Computed values

- wolframite indium tantalate [P2/c]: DD-r2SCANH calculated smallest direct gap 6.381 eV
- AlAuSeTe [I2_12_12_1]: HSE06 hybrid DFT calculated smallest direct gap 1.177 eV
- LaRbSe2 [P-3m1]: GW (G0W0@HSE06) calculated smallest direct gap 4.159 eV
- RbKCaSnO4 [P2/m], +3% biaxial strain in the (001) plane: HISS calculated smallest direct gap 4.435 eV
- As2Li3Y [P-3m1]: HSE06 hybrid DFT calculated smallest direct gap 1.821 eV
- Al2As3Ga [P3m1]: HSE06 hybrid DFT calculated smallest direct gap 2.034 eV
- sulfuryl chloride (SO2Cl2) [Fdd2], under 4 GPa pressure: vdW-DF-cx calculated smallest direct gap 3.313 eV
- AgF6HfRb [P312], at the lattice parameters of KAgHfF6: DFT (PBEsol) calculated smallest direct gap 3.232 eV
- wurtzite InSb [P63mc], -3% biaxial strain in the (0001) plane: HSE06 hybrid DFT calculated smallest direct gap 0.401 eV, energy relative to the unstrained cell 20.68 meV/atom, mean in-plane stress, positive in tension -3.197 GPa; vs experiment: unstrained InSb (sphalerite, F-43m): band gap = 0.17 eV (300 K, direct)
- CFKO3Sr [P-6m2], -2% biaxial strain parallel to (0001): DFT-LDA calculated smallest direct gap 4.295 eV; vs experiment: unstrained CFKO3Sr (P-6m2): optical gap = 6.36 eV (single crystal, UV transmission cut-off wavelength)
- rock-salt calcium telluride, +3% biaxial strain parallel to (110): r2SCAN meta-GGA calculated smallest direct gap 2.831 eV
- zirconium germanate (ZrGeO4) [I4_1/amd], +0.5% biaxial strain parallel to (001): DFT (PBEsol) calculated smallest direct gap 4.269 eV
- InAlN2 [R-3m], at 12 GPa: r2SCAN0 calculated smallest direct gap 5.119 eV; vs experiment: Al0.5In0.5N (alloy, wurtzite, P63mc): optical gap = 2.56 eV (film, sputtered on sapphire, degenerate n-type 10^20-10^21 cm-3, Burstein-Moss shifted)
- MgO2Zn [I4_1/amd], -0.75% biaxial strain parallel to (001): GW (G0W0@r2SCAN) calculated smallest direct gap 5.240 eV; vs experiment: MgO2Zn (alloy, P63mc): band gap = 4.5 eV (film)
- BaRbSb [P4/nmm]: MGGAC calculated smallest direct gap 1.728 eV
- magnesium hafnate (MgHfO3) [R32]: DFT (PBEsol) calculated smallest direct gap 4.064 eV
- Cu2ScTe4Y [P2/m]: HSE06 hybrid DFT calculated smallest direct gap 1.308 eV, hole mass (harmonic mean over directions) 0.330 m_e
- AgGa2PSe2 [I-4m2]: LC-ωPBE calculated smallest direct gap 6.057 eV
- Hg2S2Te3Zn3 [Imm2], +1% strain applied along the [100] axis: HSE12+SOC calculated smallest direct gap 0.853 eV, energy relative to the unstrained cell 0.527 meV/atom, uniaxial stress, positive in tension 0.616 GPa
- GaB2P3 [P3m1]: evGW@r2SCAN calculated smallest direct gap 2.289 eV
- AsCaCdCl [R-3m], at the lattice parameters of CaZnAsCl: HSE06+D3(BJ) calculated smallest direct gap 2.232 eV
- PbTe [P63/mmc]: HSE06 hybrid DFT calculated smallest direct gap 1.544 eV; vs experiment: PbTe (rocksalt, Fm-3m): smallest direct gap = 0.32 eV (300 K)
- As4OS3 [P1]: HSE06+D3(BJ) calculated smallest direct gap 1.275 eV
- Cd2Pb2S3Te [R3m]: r2SCAN meta-GGA calculated smallest direct gap 1.104 eV
- O4Sr2Zr [Pbam]: r2SCAN0+SOC calculated smallest direct gap 6.161 eV
- half-Heusler GePtTi [F-43m]: ωB97X calculated smallest direct gap 6.800 eV
- wurtzite boron phosphide, -2.4% strain applied along the [0001] axis: QSGW calculated smallest direct gap 3.824 eV; vs experiment: BP (F-43m): smallest direct gap = 4.25 eV (film, photo- and electroreflectance)
- Ag2PbS2Se2Si [Fmm2]: DFT (PBEsol) calculated smallest direct gap 0.890 eV
- GaInS2 [P2_1/m], +1.6% biaxial strain parallel to (010): HSE06 hybrid DFT calculated smallest direct gap 2.036 eV, energy relative to the unstrained cell 1.372 meV/atom, mean in-plane stress, positive in tension 0.442 GPa
- Ga3InP3Sb [R3m], at the lattice parameters of InAl3P3Sb: HISS calculated smallest direct gap 0.685 eV
- Al2As2In3P3 [Imm2]: HSE06 hybrid DFT calculated smallest direct gap 1.592 eV
- Cu2Ga2Se3Te [C2]: HSE06 hybrid DFT calculated smallest direct gap 1.309 eV